DFT results

HSE06@PBE run on AlGa2N3 (Cmc21), +2.4% uniaxial strain along [010] finished: calculated direct gap Eg,dir = 3.858 eV; vs experiment: AlGa2N3 (alloy, P63mc): band gap = 4.09 eV (film, photoluminescence peak)
PET-OMat-S (machine-learned potential) run on ordered W0.5Mo0.5N (P-6m2), +2.4% equibiaxial strain in (0001) finished: cell volume per atom = 10 Å³/atom
PBEsol run on ordered Cd0.75Hg0.25Te (P3m1), -0.5% equibiaxial strain in (0001) (remark: doubtful: the gap is so narrow that the bands may be crossed or inverted) finished: calculated direct gap Eg,dir = 0.091 eV; vs experiment: Cd0.75Hg0.25Te (alloy, F-43m): optical gap = 1.15 eV (film, electrodeposited as x = 0.72, annealed at 300 C with Hg loss, optical absorption)
PBE0 run on La2PbHfO6 (R-3), at 3 GPa finished: calculated direct gap Eg,dir = 4.202 eV
PBE run on L12 Au3Pd (Pm-3m) (remark: doubtful) finished: density of states within about 0.2 eV of the Fermi energy = 0.316 states/eV per atom
PBE run on YGaAl2N4 (P3m1) finished: static dielectric constant ε0 = 11
r²SCAN+D3(BJ) run on CuBaSeF (P4/nmm) finished: mh* (harmonic average over directions) = 0.810 mₑ
r2SCAN run on Al6NbTi (C2/m) finished: ρ = 4.008 g/cm^3, ⟨dNN⟩ = 2.699 Å, lattice parameter along the a axis = 9.398 Å, length of lattice vector b = 3.822 Å, lattice constant c = 7.649 Å, cell angle beta (conventional cell) = 114.1 deg
PBE run on gray antimony (Sb) finished: cell volume per atom = 32 Å³/atom; vs experiment: volume = 29.96 Å³/atom (4 K, diffraction)
rVV10 run on FeBN2 (P-6m2) finished: cell volume per atom = 11 Å³/atom
rev-vdW-DF2 run on Mo4S2SeTe5 (P3m1) finished: lattice parameter along the a axis = 3.411 Å, lattice constant c = 27.00 Å, ρ = 7.109 g/cm^3, ⟨dNN⟩ = 2.602 Å, distance from selenium to the closest atom in its first coordination shell = 2.552 Å, longest center-to-vertex distance in the Se coordination polyhedron = 2.552 Å
r2SCAN run on ZrHf2O6 (Immm) finished: lattice parameter along the a axis = 3.573 Å, length of lattice vector b = 5.053 Å, lattice constant c = 10.72 Å, ρ = 9.339 g/cm^3, ⟨dNN⟩ = 2.181 Å
PBEsol run on Ge5SiP6, nanosheet finished: IP = 5.7 eV
SevenNet-0 (machine-learned potential) run on Au3Cu5Sb8 (P-3m1) finished: frequency of the lowest Γ-point optical mode (negative values denote imaginary frequencies) = 16.56 cm^-1
AM05 run on NbHfBa2O6 (P4/mmm) finished: density of states within about 0.2 eV of the Fermi energy = 0.239 states/eV per atom
PBEsol run on SnWZr2Se8, nanosheet finished: ⟨dNN⟩ = 2.592 Å, distance between the outermost atomic planes = 3.282 Å, lattice parameter along the a axis = 6.350 Å, length of lattice vector b = 7.597 Å, ⟨d⟩ from the Sn site to its 6 NNs = 2.777 Å
GFN1-xTB (tight binding) run on rutile (TiO2), -1% equibiaxial strain in (001) finished: calculated direct gap Eg,dir = 1.464 eV; vs experiment: unstrained TiO2 (rutile, P42/mnm): smallest direct gap = 3.2 eV
PBEsol run on Au3Ge (Fm-3m), external pressure of 5 GPa finished: density of states within about 0.2 eV of the Fermi energy = 0.175 states/eV per atom, average electron speed at the Fermi level = 12.13 10⁵ m/s
GLLB-SC run on wurtzite MgTe, +0.8% [0001] uniaxial strain finished: calculated direct gap Eg,dir = 4.384 eV; vs experiment: unstrained MgTe (β, wurtzite, P63mc): band gap = 3.49 eV (direct)
GW (G0W0@PBE) run on InGaAlP3 (Imm2) finished: calculated electronic band gap = 2.1 eV
PBE run on Al3Ga4P3As4 (R3m) finished: mh* (harmonic average over directions) = 0.177 mₑ
PBE run on ordered Ga0.25In0.75N (P-43m) finished: frequency of the lowest Γ-point optical mode (negative values denote imaginary frequencies) = 117.9 cm^-1
PBEsol run on PbMgSSe (R3m) finished: frequency of the lowest Γ-point optical mode (negative values denote imaginary frequencies) = 74.26 cm^-1
AM05 run on paraelectric TaLiO3, external pressure of 8 GPa (remark: doubtful) finished: mh* (harmonic average over directions) = 0.735 mₑ
r2SCAN run on Heusler SnHfRu2 finished: Voigt-Reuss-Hill Poisson ratio ν_VRH = 0.266, speed of sound (longitudinal, polycrystalline) = 5.513 km s⁻¹, S-wave velocity of the polycrystalline material = 3.115 km s⁻¹, θD from the mean sound velocity = 406.2 K
LDA run on ZnPbS2 (P-6m2) (remark: doubtful) finished: mh* (harmonic average over directions) = 0.590 mₑ
PBE run on hexagonal Laves phase Al2Hf, -0.8% equibiaxial strain in (0001) finished: density of states within about 0.4 eV of the Fermi energy = 0.349 states/eV per atom, strain energy per atom = 2.053 meV atom⁻¹, average in-plane normal stress (+ tensile, − compressive) = -2.276 GPa
PBE0@PBE run on Na2HCl (R-3m), -2.4% biaxial strain in the (0001) plane, other dimensions held finished: calculated electronic band gap = 5.9 eV
GLLB-SC run on ordered Ge0.5Si0.5O2 (Cmmm), +1.6% equibiaxial strain in (001) finished: calculated electronic band gap = 5.2 eV
LDA run on LiCo2 (P63/mmc), no spin (remark: doubtful: it includes the strain energy of another functional's geometry) finished: energy relative to the ferromagnetically initialized state = 80.54 meV per Co atom
PBEsol run on Mg2CdZn2Se5 (R3m) finished: cell volume per atom = 25 Å³/atom
optB88-vdW run on In2GaAlO6 (Cm), +4.5% shear strain between [100] and [010] finished: average electron effective mass = 0.19 mₑ